* PtAuGa2 (Pmc21), (010) surface, 12.7 Å film: PBEsol DOS within ~0.2 eV of E<sub>F</sub> 0.248 states/eV per atom
* intermetallic PtNi<sub>2</sub> (C2/m), (100) surface plane, film thickness 15.4 Å: LDA magnetic moment per atom 0.6 Bohr magnetons per atom
* CrPdAs (chromium palladium arsenide) (Pnma), (010) surface plane, film thickness 3.8 Å: r²SCAN magnetic moment per atom 1.2 Bohr magnetons per atom
* intermetallic ScRhPtIn (I-4m2): HSE06 DOS within ~0.2 eV of E<sub>F</sub> 0.223 states/eV per atom, average v<sub>F</sub> 9.082 10⁵ m/s
* Ge<sub>6</sub>InSi<sub>4</sub>Sn<sub>5</sub> (P1), dopants on nearby sites: r²SCAN d<sub>min</sub>(In–In) 2.812 Å
* MoMn2Si (C2/m): HSEsol B<sub>0</sub> 302 GPa
* intermetallic Ti<sub>2</sub>Co<sub>3</sub>Ni (R-3m), Hf incorporated on the Ti sublattice (Hf<sub>Ti</sub>), site fraction 1/8: MVS (remark: doubtful: the cells may be in different spin or electronic states, so their differences needn't come from the stated change) DOS within ~0.4 eV of E<sub>F</sub> 1.107 states/eV per atom
* CuF<sub>6</sub>KNaRb (F-43m): HSE06 magnetic moment per atom 0.2 Bohr magnetons per atom
* intermetallic SrZn<sub>3</sub>Ga (I4mm), neutral interstitial O (O<sub>i</sub>), 25-atom supercell, referenced to the pure elements: PBEsol defect formation enthalpy ΔH<sub>f</sub> -2.9 eV
* intermetallic Co<sub>5</sub>Pt<sub>6</sub>Ni (Immm): r²SCAN lattice constant a 3.816 Å, b-axis lattice constant 7.354 Å, unit-cell parameter c 11.43 Å
* ScNb2Si2 (P4/mbm), (100) surface, 17.1 Å film: HISS vacuum work function 3.8 eV
* FeSi2 (P4/mmm), Cu substituting for Fe, 1 in 8: PBEsol+SOC DOS within ~0.4 eV of E<sub>F</sub> 0.399 states/eV per atom, net spin magnetisation per cell 1.462 μ_B, maximum local spin moment 0.296 μ_B, maximum absolute site-resolved orbital moment m<sub>orb</sub> 0.003 μ_B
* Ti<sub>2</sub>IrSi<sub>2</sub> (titanium iridium silicide) (C2/m), (010) surface plane, film thickness 3.9 Å: r²SCAN average nearest-neighbor distance ⟨d<sub>NN</sub>⟩ 2.451 Å, separation of the film's two opposite outermost atomic planes 2.800 Å, shortest interatomic distance d<sub>min</sub> 2.385 Å
* intermetallic Mg<sub>3</sub>Zn<sub>8</sub>Ga (Cm), neutral Mg vacancy (V<sub>Mg</sub>) (next to 3 Ga, 1 Mg and 12 Zn), 36-atom supercell, referenced to the pure elements: PBEsol defect formation enthalpy ΔH<sub>f</sub> 1.1 eV
* Sr2CaAg2 (P4/mbm), Y substituting for Sr, 1 in 12: PBEsol DOS within ~0.4 eV of E<sub>F</sub> 0.702 states/eV per atom
* β-MgMoO<sub>4</sub> (C2/m), Zn incorporated on the Mo sublattice (Zn<sub>Mo</sub>) (site 2 of 2), site fraction 1/4: r²SCAN (remark: doubtful: the cell isn't fully relaxed) net spin magnetisation per cell 4 μ_B, maximum local spin moment 1.094 μ_B
* Ag<sub>2</sub>GeS<sub>4</sub>Sr (I222): HSEsol calculated band gap 1.3 eV; vs experiment: Ag2GeS4Sr (tetragonal): band gap = 1.73 eV
* L12 Pd<sub>3</sub>V: PBEsol B<sub>0</sub> 213 GPa; vs experiment: Pd3V (I4/mmm): bulk modulus = 180.3 GPa (ultrasonic sound velocities at 10 MHz)
* intermetallic Pt<sub>4</sub>PdZn<sub>5</sub> (P4/mmm): PET-MAD-S 1.6 (machine-learned potential) Voigt–Reuss–Hill shear modulus 61.78 GPa, VRH-averaged elastic modulus E 165.0 GPa, c<sub>11</sub> 269.9 GPa, c<sub>12</sub> 100.4 GPa, c<sub>13</sub> 151.0 GPa, c<sub>33</sub> 176.5 GPa
* CsKCd<sub>2</sub>P<sub>2</sub> (cesium potassium cadmium phosphide) (P-3m1), neutral Cs vacancy (V<sub>Cs</sub>), 24 atoms per supercell: HSE06 calculated largest spacing between adjacent energy levels near the Fermi level 1.091 eV, calculated HOMO-LUMO gap 0.000 eV
* zircon-type O<sub>4</sub>VY, W incorporated on the Y sublattice (W<sub>Y</sub>), site fraction 1/6: r²SCAN (remark: doubtful) net spin magnetisation per cell 2.877 μ_B, maximum local spin moment 1.158 μ_B
* La2Al2Se (R-3m), (11-20) surface, 8.7 Å film: HSE06 DOS within ~0.2 eV of E<sub>F</sub> 0.470 states/eV per atom
* In<sub>2</sub>GaAl<sub>2</sub>As<sub>5</sub> (indium gallium aluminum arsenide) (C2), (100) surface plane, film thickness 9.2 Å: optB88-vdW ionization energy 4.6 eV
* intermetallic Ta<sub>4</sub>Mo<sub>3</sub> (R-3m), (0001) surface plane, film thickness 13.1 Å: PBEsol DOS within ~0.2 eV of E<sub>F</sub> 0.838 states/eV per atom